Be2CuAlTe4 (space group I-42m) by r2SCAN meta-GGA => atomic volume 25.0 Å³ per atom
Cs$_2$ZnF$_4$ (space group I4/mmm) by DFT (PBEsol) (remark: doubtful: two programs disagree under PBEsol) => directionally averaged hole effective mass (harmonic mean) 4.655 m₀
ordered K₀.₂₅Rb₀.₇₅AgSe (space group I4mm) by HSE06 hybrid DFT (remark: without LO-TO splitting) => maximum zone-center phonon frequency (no LO-TO splitting) 137 cm^-1
Cd2OSe (space group P3m1), at 1 GPa by r2SCANh => atomic volume 21.6 Å³ per atom
Ag2ZnSiS2Te2 (space group C2) by r2SCAN meta-GGA => E$_{form}$ -0.38 eV atom⁻¹
HgBiOTe (space group Cmme), at 1.5 GPa by r2SCAN meta-GGA => DOS within ~0.2 eV of E$_F$ 0.608 states/eV per atom
MgZn$_2$O$_3$ (space group I4/mmm) by HSE06 hybrid DFT => computed bandgap energy 3.38 eV [observed: MgZn2O3 (alloy, P63mc): band gap = 3.99 eV (film, optical transmission)]
RbMg$_4$PAs$_2$ (space group P4/mmm) by r2SCAN meta-GGA (remark: doubtful) => average electron effective mass 0.38 m₀
Sc$_4$S$_2$TeSeH$_4$ (space group C2/m) by DFT (PBEsol) => atomic volume 13.5 Å³ per atom
ZrSn$_3$O$_8$ (space group Pmmm) by DFT (PBEsol) => computed bandgap energy 1.50 eV
Ruddlesden-Popper Ba2ZrO4 (space group I4/mmm), +6.75% shear strain between [110] and [001] by HSE06 hybrid DFT => computed bandgap energy 4.60 eV
NiSi2 (space group Fm-3m), +2% uniaxial strain along [110] by MACE-MPA-0 (machine-learned potential) => atomic volume 13.6 Å³ per atom [observed: unstrained NiSi2 (Fm-3m): volume = 13.17 Å³/atom (diffraction)]
Fe$_2$Co (space group P$\bar{3}$m1), (0001) in-plane biaxial strain of +1.5% by PET-OMat-S (machine-learned potential) => strain energy 5.932 meV per atom, direction-averaged in-plane stress σ$_{ip}$ (positive for tension) 5.445 GPa
Co4Ni4As3P (space group I4mm) by r2SCAN meta-GGA (remark: doubtful: the average over energy may be far from the value at the Fermi level itself, and can even change the other way) => DOS within ~0.4 eV of E$_F$ 0.446 states/eV per atom
CuPt$_4$ (space group I4/m) by MEAM (force field) (remark: without LO-TO splitting) => maximum zone-center phonon frequency (no LO-TO splitting) 172 cm^-1
Rb$_2$TaSBr$_5$ (space group I4mm) by r2SCAN meta-GGA (remark: without LO-TO splitting) => maximum zone-center phonon frequency (no LO-TO splitting) 476 cm^-1
Cs$_3$AuO (space group P6$_3$/mmc) by HSE06 hybrid DFT => computed bandgap energy 2.40 eV
YCuAu2 (space group I4/mmm) by BEEF-vdW => E$_{form}$ -0.53 eV atom⁻¹
Ti$_3$Mo$_3$Si$_4$ (space group Amm2) by DFT (PBEsol) => atomic volume 14.4 Å³ per atom
Co2NiAl (space group P4/mmm) by r2SCAN+rVV10 => magnetic moment per atom 0.78 μB/atom
SrBi$_2$ZrO$_6$ (space group R3), pressurized to 8 GPa by HSE06 hybrid DFT => computed bandgap energy 4.11 eV
HgSiS (space group Pmn21) by r2SCAN meta-GGA => atomic volume 23.5 Å³ per atom
CsRbCa$_2$Bi$_2$ (space group P4mm) by HISS+SOC => computed lowest direct bandgap 1.305 eV
AlFBrI (space group R3m), lattice parameters set to ScFBrI values by rVV10 (remark: without LO-TO splitting) => maximum zone-center phonon frequency (no LO-TO splitting) 328 cm^-1
Zn$_4$SSe$_3$ (space group P$\bar{4}$3m), pressurized to 2 GPa by DFT (PBEsol) => lowest Γ-point phonon frequency excluding acoustic modes (imaginary reported as negative) 60.60 cm^-1, lattice thermal conductivity at 300 K, averaged over x, y and z 17.98 W/(m·K), mean κ$_{lat}$ of the monoisotopic crystal at T = 300 K 18.73 W/(m·K)
MgPbZnSnTe$_4$ (space group P2/m), lattice parameters set to MgPbCdSnTe$_4$ values by HSE06 hybrid DFT => computed bandgap energy 0.00 eV
Sr$_2$BeN$_2$ (space group I4/mmm) by r2SCAN+D4 => computed lowest direct bandgap 1.327 eV
CaMgAu$_2$Ga (space group I$\bar{4}$m2) by MACE-MPA-0 (machine-learned potential) => VRH shear modulus G 11.84 GPa, E$_{Hill}$ 33.23 GPa, elastic stiffness coefficient c$_{11}$ 59.01 GPa, elastic stiffness coefficient c$_{12}$ 55.62 GPa, elastic stiffness coefficient c$_{13}$ 49.98 GPa, elastic stiffness coefficient c$_{33}$ 96.69 GPa
CsRb3Tl2In2Te4 (space group Pm) by r2SCAN meta-GGA => average high-frequency dielectric constant 6.298, orientationally averaged refractive index in the long-wavelength limit 2.510
Zr$_2$Zn$_2$Sn (space group Cmmm) by DFT-LDA (remark: doubtful: it includes the strain energy of another functional's geometry) => E$_{form}$ -0.44 eV atom⁻¹
HfMoN2 (space group Pmma) by r2SCAN meta-GGA => atomic volume 10.8 Å³ per atom
TiNbAgAl$_5$ (space group P4/mmm), lattice parameters set to TiNbCuAl$_5$ values by HISS => DOS within ~0.2 eV of E$_F$ 0.458 states/eV per atom